## Mo3O7F2 (C2)
DFT (r2SCAN) results
bulk modulus K: 185 GPa

## PbSn2Te3 (Cmc21), temperature: 300
r2SCAN+rVV10 results
c-axis phonon thermal conductivity κ_ph at T = 300 K (Boltzmann transport equation, r²SCAN meta-GGA): 0.89 W/(m·K)

## CaAlO(BO3) (Ccc2)
HSEsol results
heat of formation: -3.08 eV per atom

## (10-10)-oriented Sc5Ge3 surface (P63/mcm)
DFT (r2SCAN) results
surface energy: 1.59 J/m^2

## Mg4V6N12Te (I-43m)
DFT (r2SCAN) results
rigidity modulus: 38 GPa
Young's modulus E: 101 GPa

## NaBa3O2 (Pmmn), wavelength: 633, thickness: 10
r2SCAN, for the best-conducting or the mean polarisation results
energy of the lowest-lying plasmon mode for the most conducting or the mean polarization: 2.56 eV

## In8SnO8 (Fm-3m)
r2SCAN, from the optical spectrum results
free-carrier plasma energy: 2.68 eV

## HgBe4Te2Se2 (P3m1)
DFT (r2SCAN) results
net spin moment: 0.00 μB per atom

## wurtzite AlSb (P63mc), temperature: 300
r2SCAN+rVV10 results
c-axis phonon thermal conductivity κ_ph at T = 300 K (Boltzmann transport equation, r²SCAN meta-GGA): 44.30 W/(m·K)
expt.: AlSb (F-43m): thermal conductivity = 57 W/(m K) (300 K, handbook value)

## Mg2FeIrO6 (R3)
DFT (r2SCAN) results
heat of formation: -1.87 eV per atom

## ZnBe2Se3 (Imm2)
r2SCAN+rVV10 results
heat of formation: -0.89 eV per atom

## (11-1)-oriented Ag3PS4 surface (Cm)
r2SCAN+rVV10 results
remark: may be polar
surface energy: 0.54 J/m^2

## Zr5O2N (C2/c)
r2SCAN with the coupling to phonons results
linear specific heat coefficient at the r2SCAN level: 11.78 mJ/(mol K²)

## Sc4PdAu5 (P4/mmm)
DFT (r2SCAN) results
density: 11.40 g/cc
E_compound − E_competing phases: 14 meV per atom
atomisation energy per atom: 4.60 eV per atom
DOS(E_F): 0.51 per eV per atom

## Sn4WO11 (P21/c)
hybrid DFT (HSE06) results
computed band gap with SOC: 3.65 eV

## ordered W0.75Mo0.25Os (Pmm2)
DFT (r2SCAN) results
heat of formation: 0.11 eV per atom